Computed values

Formula	Space group	Case	Theory	Remark	Calculated band gap [eV]	experiment
Gd₄GaSbS₉	No. 41	r2SCAN-optimized structure	r2SCAN0	-	4.02	band gap 2.41 eV (orthorhombic)
rock salt CaS	No. 225	-	PBEsol	-	2.16	band gap 4.4 eV (indirect)
rock salt RbCl	-	-	r2SCAN+D4	-	5.59	band gap 8.3 eV
K₃Ta₂AsSe₁₁	No. 9	-	HSE06+D3	-	1.95	-
Li₂In₂GeSe₆	No. 9	at the r2SCAN+rVV10 geometry	HSE06	-	2.16	band gap 2.3 eV (powder)
sillenite-type Bi₁₂GeO₂₀	-	r2SCAN-optimized structure	HSE06, changed by as much as spin-orbit coupling changes the semilocal one	-	3.30	band gap 3.25 eV (optical)
Rb₂CuCl₄	No. 64	-	MS2	-	1.21	-
orthorhombic I	No. 64	at the r2SCAN+rVV10 geometry	HISS	-	1.99	band gap 1.25 eV
K2CuNbS4	Fddd	-	HSEsol	-	3.02	-
CsDyCdSe3	Cmcm	on the r2SCAN+rVV10 structure	HSE06	4f levels left out	3.12	band gap 2.57 eV (single crystal, (010) face)
half-Heusler LiZnN	-	-	r2SCAN0	-	2.93	band gap 1.91 eV (at an unstated temperature)
ilmenite-type CoTiO₃	-	based on the r²SCAN + U crystal structure	G0W0@r2SCAN+U	-	3.27	band gap 2.28 eV